DFT results

Within PBEsol, BaSrIrO₄ (barium strontium iridium oxide) [I4mm, #107] ([110]–[001] shear strain: +4.5%) is found to have a density of states N(E) averaged over approximately E_F ± 0.2 eV of 0.534 states/eV per atom, a strain energy of 4.754 meV per atom and a σ_shear of 2.355 GPa.
When Fe (Im-3m) is measured, the C12 is 135.44 GPa (α, single crystal, 300 K, adiabatic). bcc elemental iron was studied in PBEsol (remark: doubtful), where its C12 equals 173.7 GPa.
Within LDA, Hf₂TiS₆ (hafnium titanium sulfide) [C2/m, #12] ((001) plane strained biaxially by -1%) is found to have a strain energy of 2.387 meV per atom and an average in-plane normal stress (+ tensile, − compressive) of -1.980 GPa.
WRuIr2O8 [Cmmm] was studied in LDA (remark: doubtful: it includes the strain energy of another functional's geometry), where its enthalpy of formation equals -1.53 eV/atom.
PdPtGeSi [Pm, #6] was studied in r2SCAN, where its average volume per atom equals 15.6 Å³ per atom.
Measurements on In0.5Ga0.5N (alloy, wurtzite, P63mc) find a band gap of 1.75 eV (film, 295 K, optical absorption). InGaN2 [R3m] was studied in GW (G₀W₀@PBE), where its calculated E_g equals 0.81 eV.
ordered Ga₀.₅Al₀.₅N [P3m1, #156] (uniaxial strain ε = +3.6% along [11̄00]) was studied in HSE06@PBE, where its calculated E_g equals 3.63 eV.
Within r2SCAN, ordered In₀.₅Al₀.₅N [Pna2₁, #33] (uniaxial ε_[010] = +2%, ε_⊥ = 0) is found to have a directional harmonic mean hole mass ⟨1/m_h*⟩⁻¹ of 0.560 m0, a strain energy of 4.355 meV per atom and a σ_uniaxial (tensile > 0) of 5.739 GPa.